Calculations on ZrTaGe2O8 (space group Pmm2) with PBE+D3(BJ) yield an enthalpy of formation of -2.20 eV per atom.
With PBEsol+D3(BJ), we obtain for Zn2SSe (space group P3m1) an enthalpy of formation of -0.72 eV per atom.
Calculations on GaInBi2O6 (space group P-6m2) with rSCAN (remark: doubtful: it includes the strain energy of another functional's geometry) yield an enthalpy of formation of -1.55 eV per atom.
Calculations on Sn5Si3 (space group P3m1) with DFT-PBE yield an enthalpy of formation of 0.20 eV per atom.
With PET-OMat-S (machine-learned potential), we obtain for AgAu2Ge (space group P-6m2) an enthalpy of formation of 0.07 eV per atom.
Experiment gives TaYO4 (M' monoclinic, P2/c) a formation enthalpy of -2067 kJ/mol (powder, 298 K, oxide melt solution calorimetry with literature oxide enthalpies). With DFT-r2SCAN, we obtain for TaYO4 (space group P-4m2) (remark: doubtful: it includes the strain energy of another functional's geometry) an enthalpy of formation of -3.36 eV per atom.
With DFT-PBEsol, we obtain for Sb2AlP3 (space group P-6m2) an enthalpy of formation of 0.15 eV per atom.
With MACE-MPA-0 (machine-learned potential), we obtain for Ir3LuB2 (space group P6/mmm) an enthalpy of formation of -0.70 eV per atom.
Calculations on Mg2GeSiO6 (space group R3) with DFT-PBE (remark: doubtful: it includes the strain energy of another functional's geometry) yield an enthalpy of formation of -2.37 eV per atom.
With DFT-r2SCAN, we obtain for TiSnPb2S6 (space group Fm-3m) (remark: doubtful: it includes the strain energy of another functional's geometry) an enthalpy of formation of -0.55 eV per atom.
With PET-OMat-S (machine-learned potential), we obtain for AlInCu2Co2 (space group P-6m2) an enthalpy of formation of 0.04 eV per atom.
Calculations on GaSrLi3Te4 (space group P-43m) with PW91 yield an enthalpy of formation of -0.76 eV per atom.